DFT results

Q: What does DFT-r2SCAN give for RhZrAs in #216?
A: The volume is 18.7 Å³/atom.

Q: What does r²SCAN+D4 give for (As4S4)2(SCl2) in P1?
A: The volume is 27.2 Å³/atom.

Q: What does DFT-r2SCAN give for Mn2NiAuAs2 in P-4m2?
A: The volume is 17.2 Å³/atom.

Q: What does r²SCAN+rVV10 give for PdSeS in #29?
A: The volume is 20.5 Å³/atom.

Q: What does DFT-r2SCAN give for RbCoO2 in I-42d?
A: The volume is 15.9 Å³/atom.

Q: What does r²SCAN+rVV10 give for Hg3Sr in #194?
A: The volume is 26.4 Å³/atom.

Q: What does DFT-r2SCAN give for MoMnSr2O6 in #139?
A: The volume is 12.5 Å³/atom.
Measurements on MoMnSr2O6 (P21/c) find a volume of 12.81 Å³/atom (diffraction).

Q: What does r²SCANh give for CrCaO4 in #141?
A: The volume is 13.5 Å³/atom.
When it is measured, the volume is 13.89 Å³/atom (diffraction).

Q: What does r²SCAN+U+rVV10 give for FeSr3O5 in #71?
A: The volume is 14.1 Å³/atom.

Task: estimate the DFT-r2SCAN result for ordered In0.5Al0.5N in #26.
Answer: volume 12.8 Å³/atom

Task: estimate the DFT-r2SCAN result for GaNi2Si3 in #115.
Answer: volume 13.3 Å³/atom

Q: What does DFT-PBE give for WZrCs2N4 in #82?
A: The volume is 22.1 Å³/atom.

Q: What does DFT-r2SCAN give for NiCoU in #74?
A: The volume is 13.9 Å³/atom.

Q: What does DFT-HSE06 give for YLuLi2Te4 in #166?
A: The volume is 28.2 Å³/atom.

Task: estimate the DFT-PBE result for LaEr3O3N2 in Cmcm.
Answer: volume 14.7 Å³/atom

Task: estimate the DFT-PBEsol result for jadeite (AlNaSi2O6) in #15.
Answer: volume 10.1 Å³/atom
In experiments on it, the volume is 10.02 Å³/atom (64 K, diffraction).

Q: What does r²SCAN+rVV10 give for ReAg2Cl6 in #87?
A: The volume is 25.6 Å³/atom.
Experimentally, ReAg2Cl6 (R-3) has a volume of 23.19 Å³/atom (293 K, diffraction).

Task: estimate the DFT-r2SCAN result for NaSbN2 in I41/amd.
Answer: volume 12.1 Å³/atom

Task: estimate the r²SCAN+U result for CeYb3LuO5 in R3m.
Answer: volume 13.9 Å³/atom

Q: What does r²SCAN+U give for NaMnF5 in Immm?
A: The volume is 13.7 Å³/atom.

Q: What does DFT-r2SCAN give for Sr3Ni2O5Cl2 in I4/mmm?
A: The volume is 15.0 Å³/atom.

Q: What does r²SCAN+rVV10 give for Hg2SO4 in #13?
A: The volume is 16.4 Å³/atom.
Experimentally, it has a volume of 16.59 Å³/atom (295 K, diffraction).

Task: estimate the DFT-r2SCAN result for Sn in I41/a.
Answer: volume 31.3 Å³/atom
Experimentally, Sn (I41/amd) has a volume of 27.06 Å³/atom (298 K, diffraction).

Q: What does r²SCAN+rVV10 give for SnTlSbSe3 in #173?
A: The volume is 30.7 Å³/atom.

Task: estimate the r²SCAN+U result for Mn2Cu3Li3O10 in #12.
Answer: volume 9.6 Å³/atom

Task: estimate the DFT-PBE result for LiEuSb in Pnma.
Answer: volume 25.9 Å³/atom

Q: What does DFT-PBEsol give for Mn5Cs2O9 in #164?
A: The volume is 13.1 Å³/atom.

Task: estimate the DFT-r2SCAN result for SnZn2GeN4 in #31.
Answer: volume 12.3 Å³/atom

Task: estimate the r²SCAN+U result for K2Fe5O10 in R3.
Answer: volume 11.5 Å³/atom

Task: estimate the DFT-r2SCAN result for Bi3PbPt3La3 in #161.
Answer: volume 26.8 Å³/atom

Task: estimate the DFT-r2SCAN result for Zr3TiRh2 in Fmm2.
Answer: volume 19.1 Å³/atom

Q: What does r²SCAN+rVV10 give for NbOF3 in #113?
A: The volume is 13.2 Å³/atom.